{"formula": "AuSn8Sb", "sg": "C222", "xc": "PBE", "energy of formation [eV per atom]": 0.02}
{"formula": "B2 AlRu", "sg": "Pm-3m", "xc": "PBEsol", "density [g/cm³]": 8.037, "mean distance to the nearest neighbour [Å]": 2.581, "lattice constant a [Å]": 2.980, "mean distance from the Al site to its 8 nearest neighbours [Å]": 2.581, "measured": "density = 7.87 g/cm³ (CsCl type (B2), theoretical density), a = 2.992 Å (diffraction)"}
{"formula": "PdO2", "sg": "I41/amd", "xc": "PBE", "lattice constant a [Å]": 3.979, "lattice constant c [Å]": 9.770, "density [g/cm³]": 5.943, "mean distance to the nearest neighbour [Å]": 1.987, "measured": "PdO2 (rutile, P42/mnm): density = 7.44 g/cm³ (powder, pycnometric)"}
{"formula": "BaAl2HfO6", "sg": "P4/mmm", "xc": "PET-OMat-S (machine-learned potential)", "bulk modulus [GPa]": 187}
{"formula": "BaLaScO4", "sg": "I4mm", "xc": "SevenNet-0+D3(BJ) (machine-learned potential)", "remark": "without LO-TO splitting", "top optical phonon [cm⁻¹]": 534}
{"formula": "CsCl-type RbBr", "case": "+1.5% strain applied along the [110] axis", "xc": "GW (G0W0 from PBE)", "calculated smallest direct gap [eV]": 6.614, "measured": "unstrained RbBr (rocksalt, Fm-3m): band gap = 7.4 eV"}
{"formula": "InSbSTe2", "case": "two-dimensional crystal", "xc": "PBEsol", "mean distance to the nearest neighbour [Å]": 2.826, "height between the outermost atoms [Å]": 6.744, "lattice constant a [Å]": 4.129, "mean distance from the In site to its 6 nearest neighbours [Å]": 2.960}
{"formula": "Hf3Si3N8", "sg": "C2", "xc": "PBE", "mean electron mass [electron masses]": 0.70}
{"formula": "ordered Ga0.5Al0.5N", "sg": "P4/mmm", "case": "(001) plane strained biaxially by -0.8%", "xc": "PBEsol", "lattice constant a [Å]": 2.904, "lattice constant c [Å]": 4.173, "density [g/cm³]": 5.886, "mean distance to the nearest neighbour [Å]": 2.053, "shortest distance from N to its first shell of neighbours [Å]": 2.053, "longest distance from N to its first shell of neighbours [Å]": 2.086}
{"formula": "ordered In0.8Al0.2P", "sg": "R3m", "case": "+2% axial strain along [0001] at fixed cross-section", "xc": "r²SCAN+rVV10", "mean electron mass [electron masses]": 0.10}
{"formula": "WSeTe", "case": "two-dimensional crystal, ε = +2.25% along the shortest lattice translation, zero transverse strain", "xc": "Stillinger-Weber (force field)", "lowest optical phonon at the zone centre (negative if imaginary) [cm⁻¹]": 130.2}
{"formula": "LuFe2Pb2", "sg": "I4/mmm", "xc": "PBEsol", "net moment [μB per atom]": 0.97}
{"formula": "ordered Sn0.5Ge0.5O2", "sg": "Cmmm", "case": "+1.5% strain applied along the [010] axis", "xc": "PET-MAD-S 1.6 (machine-learned potential)", "energy relative to the unstrained cell [meV/atom]": 3.097, "uniaxial stress, positive in tension [GPa]": 6.094}
{"formula": "ordered Hf0.5Zr0.5O2", "sg": "P-4m2", "xc": "HSE06@PBE", "calculated band gap [eV]": 6.34}
{"formula": "Mo2PtNi", "sg": "P2/m", "xc": "MACE-MPA-0 (machine-learned potential)", "shear modulus (Hill average) [GPa]": 68.78, "Young's modulus (Hill average) [GPa]": 187.7, "Poisson's ratio (Hill average)": 0.364, "longitudinal speed of sound in a polycrystal [km/s]": 5.031, "transverse speed of sound in a polycrystal [km/s]": 2.324, "elastic Debye temperature [K]": 319.4}
{"formula": "Co3Pt2Ni3", "sg": "Pm", "case": "+1.5% strain applied along the [010] axis", "xc": "PBEsol", "volume [Å³ per atom]": 12.0}